Simulation summary

VCsOBrCl₃ [P1], -1% biaxial strain in the (100) plane by r2SCAN+D3(BJ) → computed minimum direct energy gap 1.139 eV
TiSrF₆ [R-3m] by LMBJ → computed minimum direct energy gap 6.026 eV
BaSiF₆ [Fm-3m], +4.5% biaxial strain in the (001) plane by HSE06 → computed minimum direct energy gap 8.594 eV
Na2InGaS4 [I-4] by PBEsol → computed minimum direct energy gap 2.238 eV
Ga₂InBP₄ [R3m] by LDA (remark: doubtful: the gap is so narrow that the bands may be crossed or inverted) → computed minimum direct energy gap 0.125 eV
AuCs₂As [Cmcm], at 2 GPa by PBEsol → computed minimum direct energy gap 0.716 eV
B₃NP₂ [Imm2], +3.6% uniaxial strain along [001] by evGW@r2SCAN → computed minimum direct energy gap 2.245 eV
Al3PAsSb [Cm] by r2SCAN+SOC → computed minimum direct energy gap 1.139 eV
BiSbOS₂ [P4/nmm] by LDA → computed minimum direct energy gap 0.385 eV
Ga3Al2P3As2 [R3m] by PBEsol → computed minimum direct energy gap 1.224 eV
In2Al3GaAs4P2 [Cm], at 1 GPa by evGW@r2SCAN → computed minimum direct energy gap 1.720 eV
ZnHg7SSe7 [P3m1] by B3PW91 → computed minimum direct energy gap 0.378 eV
MgNb2O6 [C2/m] by HSE12s+SOC (remark: doubtful: the cells may differ in a second way, such as a distortion that only some of them made, so their differences needn't come from the stated change) → computed minimum direct energy gap 5.960 eV; vs experimental value: MgNb2O6 (Pbcn): optical gap 4.2 eV (single crystal, 15 K, optical absorption edge)
PtZrS₂Se₂ [P-3m1] by HSE06+D3(BJ) → computed minimum direct energy gap 1.028 eV, Hill shear modulus 34.66 GPa, Hill Young's modulus EH 85.02 GPa, elastic stiffness c11 162.1 GPa, elastic stiffness c12 41.52 GPa, elastic stiffness c13 21.40 GPa
LaRbK₂I₆ [R3] by HSE06 → computed minimum direct energy gap 4.835 eV
KBiSe2 [R3m], at 3 GPa by LDA → computed minimum direct energy gap 1.280 eV; vs experimental value: KBiSe2 (alloy, Fm-3m) at ambient pressure: band gap 0.84 eV (diffuse reflectance)
GeSi₅N₈ [F-43m], at 2 GPa by HSE06 → computed minimum direct energy gap 4.944 eV
GaIn₃P₄ [Pm] by r2SCANh → computed minimum direct energy gap 1.565 eV; vs experimental value: In0.75Ga0.25P (P63mc): band gap 1.6 eV (nanostructure, 10 K, photoluminescence assigned to band-to-band emission)
Cd₂SeTe [P3m1] by PBEsol → computed minimum direct energy gap 0.154 eV
Ba2Ga2TaNbO10 [P-1], +2.4% biaxial strain in the (001) plane by PBEsol → computed minimum direct energy gap 3.166 eV
AgLuSSe [R-3m], -1.5% biaxial strain in the (11-20) plane by r2SCAN → computed minimum direct energy gap 1.940 eV
ZrHfN₂O [I4mm], +1.5% uniaxial strain along [110], other dimensions held by LDA → computed minimum direct energy gap 1.837 eV
Al₄Ga₃InAs₈ [R3m], on the lattice of InGa3Al4P8 by HISS → computed minimum direct energy gap 2.262 eV
Cu₃AsS₄ [I-42m], +1% uniaxial strain along [100] by HSE03 (remark: doubtful) → computed minimum direct energy gap 1.004 eV; vs experimental value: unstrained Cu3AsS4 (I-42m): band gap 1.2 eV
Ga₅In₂As₇ [R3m] by PBE0 → computed minimum direct energy gap 1.271 eV
CdBe₃S₃Se [R3m] by r2SCAN+SOC → computed minimum direct energy gap 1.325 eV
AgScTe₂ [R3m] by rev-vdW-DF2 → computed minimum direct energy gap 0.951 eV
corundum-type In₂O₃, +1.5% biaxial strain in the (11-20) plane by DD-RSH-CAM+SOC → computed minimum direct energy gap 3.618 eV; vs experimental value: In2O3 (Ia-3): optical gap 3.75 eV (undoped)
rock-salt CdS [Fm-3m], -0.5% uniaxial strain along [110] by sX-LDA → computed minimum direct energy gap 2.228 eV; vs experimental value: unstrained CdS (hexagonal, P63mc): band gap 2.42 eV
Cd₅SeTe₄ [R3m], -1% biaxial strain in the (0001) plane by PBEsol → computed minimum direct energy gap 0.319 eV; vs experimental value: unstrained Cd5SeTe4 (alloy, F-43m): band gap 1.43 eV (photoluminescence)
Pt₂Rb₃KH₄ [P-4m2], -0.8% uniaxial strain along [100] by HLE17 → computed minimum direct energy gap 2.931 eV
NbRb₂SeBr₃F₂ [Fmm2] by r2SCAN+D3(BJ)-ATM → computed minimum direct energy gap 2.029 eV